Calculated properties

* monoclinic lithium nickel oxide LiNi₃O₄ (space group C2/m): G0W0 from HSE06 smallest direct QP gap between same-spin bands from one-shot GW on HSE06 2.44 eV, splitting between majority- and minority-spin conduction band edges in HSE06-based G0W0 0.66 eV, E_g (G0W0/HSE06) 1.97 eV, valence band edge spin splitting (HSE06+G0W0) 0.37 eV
* Gd2S3-type Y₂O₃ (space group Pnma): HSE06 calculated smallest direct band-gap energy E_g,dir 4.27 eV [lab value: Y2O3 (Ia-3): band gap = 5.6 eV (approximate)]
* rhombohedral Al₃O₃N (space group R-3m): diffusion Monte Carlo on cohesion (with LDA's fixed nodes) cohesive energy E_coh from diffusion quantum Monte Carlo 6.22 eV per atom
* trigonal potassium manganese sulfide KMn₃S₆ (space group P-3m1): r2SCAN+rVV10 mean atomic volume 18.8 Å³ per atom
* RuO2 (space group P42/mnm): r2SCAN density ρ 7.03 g/cm^3, crystal binding energy relative to isolated atoms 5.19 eV per atom, density of states at the Fermi level 0.38 per eV per atom [lab value: density = 7 g/cm³, cohesive energy = 5.02 eV per atom (heats of formation)]
* Ti3W2MoB4 (space group Amm2): PBEsol+DMFT at 600 K with a fixed double counting percentage of magnetic-ion-derived states at the poorer edge of the DMFT gap E_g, reported as 0 if E_g is zero or set by a wide band 0.00 %
* cubic SrF₂: diffusion Monte Carlo on cohesion (with LDA's fixed nodes) cohesive energy E_coh from diffusion quantum Monte Carlo 5.39 eV per atom [lab value: cohesive energy = 5.28 eV per atom (heats of formation)]
* zinc-blende ZnSe: r2SCAN+rVV10 total magnetic moment per atom 0.00 μB/atom
* Au2Bi (space group Fd-3m), (331) surface: r2SCAN+D4 work function 4.53 eV
* monoclinic KBPO₄F (001) surface (space group Cc): r2SCAN (remark: may be polar) surface formation energy 1.41 J/m²
* tetragonal Sr₃SiO₅ (space group I4/mcm): r2SCAN mean atomic volume 14.2 Å³ per atom [lab value: Sr3SiO5 (P4/ncc): volume = 14.45 Å³/atom (diffraction)]
* Zn2GeS4 (space group I-42m): a calculation of effective masses (r2SCAN on HSE06's structure, without spin-orbit coupling) minimum directional electron effective mass 0.29 m_0, electron effective mass in the heaviest direction 0.38 m_0, m*_DOS,e 0.31 m_0, splitting between the lowest and next conduction bands at the conduction band minimum 0.85 eV, minimum energy separation to the next conduction band for states near the CBM 0.79 eV, abs(E_c↑ − E_c↓) 0.00 eV
* Nb6PtIn (space group Pm-3): r2SCAN mean atomic volume 17.9 Å³ per atom
* monoclinic Tl₂CuAsO₄ (space group P2₁): r2SCAN+U mean atomic volume 17.2 Å³ per atom
* orthorhombic C₄N₄Te (space group P2₁2₁2₁): r2SCAN+rVV10 total magnetic moment per atom 0.00 μB/atom
* tetragonal Sr₂AlO₃F (space group P4/nmm): G0W0 from r2SCAN offset of the lowest direct bandgap above the fundamental bandgap in one-shot GW before excitonic corrections 0.91 eV
* orthorhombic GeS₂ (space group Ibam): rev-vdW-DF2 mean atomic volume 25.9 Å³ per atom [lab value: GeS2 (I-42d): volume = 22.88 Å³/atom (diffraction)]
* trigonal titanium niobium aluminum carbide Ti₃NbAl₂C₂ (space group P3m1): r2SCAN total magnetic moment per atom 0.00 μB/atom
* rhombohedral CdInAsS (space group R3m): r2SCAN+rVV10 density ρ 5.20 g/cm^3, energy relative to the most stable decomposition products 20 meV/atom, crystal binding energy relative to isolated atoms 3.08 eV per atom
* Mg3BiSb (space group P3m1): r2SCAN total magnetic moment per atom 0.00 μB/atom
* trigonal Mg₂SiO₄ (space group P-3m1): HSE06 calculated smallest direct band-gap energy E_g,dir 6.67 eV [lab value: Mg2SiO4 (forsterite, Pnma): band gap = 7.8 eV]
* tetragonal Zr-Mn-Cu compound Zr₄MnCu (space group I422), spin polarization neglected: r2SCAN formation energy per atom 0.05 eV per atom
* Mg2ZnS3 (space group Cc): r2SCAN shear modulus 25 GPa, E-modulus 66 GPa
* tetragonal calcium boride CaB₄ (101) surface (space group P4/mbm): r2SCAN work function 4.05 eV
* cubic neodymium tin oxide Nd₂Sn₂O₇ (space group Fd-3m): r2SCAN formation energy per atom -2.79 eV per atom [lab value: formation enthalpy = -3061 kJ/mol (drop solution calorimetry with the oxides' enthalpies)]
* monoclinic CsBaPO₄ (space group P2₁/m): r2SCAN formation energy per atom -2.83 eV per atom
* orthorhombic calcium lead zirconium oxide CaPbZr₂O₆ (space group Pmc2₁): r2SCANh mean atomic volume 13.5 Å³ per atom
* monoclinic ZnC₅PO₃NH₆Cl₂ (space group P2₁/c): r2SCAN ε_∞ (r2SCAN) 2.65
* tetragonal copper gold aluminum sulfide CuAuAl₂S₄ (space group I-42m): HSE06 mean atomic volume 19.7 Å³ per atom
* rhombohedral La-Mg-Ni compound LaMg₂Ni₉ (space group R-3m): r2SCAN B_0 140 GPa
* B2 CaPd: r2SCAN density ρ 5.66 g/cm^3, energy relative to the most stable decomposition products 10 meV/atom, crystal binding energy relative to isolated atoms 3.76 eV per atom, density of states at the Fermi level 0.32 per eV per atom
* α-quartz SiO₂: diffusion Monte Carlo on cohesion (with LDA's fixed nodes, against r2SCAN) change in cohesive energy on going from DFT to diffusion QMC 0.03 eV per atom